According to PET-OMat-S (machine-learned potential), TiTaRuAl in Pmmm, No. 47 has a bulk modulus of 169 GPa. According to DFT (PBE), chalcopyrite copper gallium sulfide in I4̄2d, No. 122 has a hole mass (harmonic mean over directions) of 0.302 m_e. In experiments on it, the hole mass is 0.69 m_e (single crystal, Hall-effect analysis). At the MACE-MPA-0 (machine-learned potential) level, Li₂CdSiS₄ in I4̄, No. 82 shows a shear modulus (Hill average) of 18.38 GPa, a Young's modulus (Hill average) of 47.66 GPa, an elastic constant C11 of 59.71 GPa, an elastic constant C12 of 25.79 GPa, an elastic constant C13 of 32.51 GPa and an elastic constant C33 of 50.80 GPa. At the DFT-LDA level, Sn₂ZrMo₂S₁₀ in P3̄m1, No. 164 shows a net moment of 0.00 μB per atom. According to r2SCAN meta-GGA, SnSi₃CGe₃ in Cm, No. 8 has an energy of formation of 0.17 eV per atom. According to GLLB-SC, CdZn₂Se₃ in P3m1, No. 156 has a calculated band gap of 1.83 eV. According to r²SCAN+rVV10, YHfRu₂ in P4/mmm, No. 123 (remark: doubtful: it includes the strain energy of another functional's geometry) has an energy of formation of -0.61 eV per atom. At the PBE+D3(BJ) level, Ca4PSbO in I4mm (+1.6% biaxial strain in the (001) plane) shows a volume of 24.0 Å³ per atom. According to DFT (PBEsol), ordered Ge₀.₅Si₀.₅O₂ in Pc, No. 7 (uniaxial strain ε = +1% along [010]) has a mean electron mass of 0.61 electron masses. According to MS2, SnGeSi2O8 in Imm2 has a calculated band gap of 3.15 eV. According to r2SCAN meta-GGA, ordered Zr₀.₅Ti₀.₅O₂ in P2/c, No. 13 ((010) in-plane biaxial strain of -1%) (remark: doubtful) has a hole mass (harmonic mean over directions) of 1.662 m_e. At the GFN1-xTB (tight binding) level, Mo3ReS8 in Pmm2 (+1.5% uniaxial strain along [010], other dimensions held) (remark: doubtful: it relaxed to a cell whose proportions differ from the given one's by over 8%) shows a density of states within about 0.4 eV of the Fermi level of 0.230 states/eV per atom, an energy relative to the unstrained cell of 0.903 meV/atom and a uniaxial stress, positive in tension of 1.068 GPa.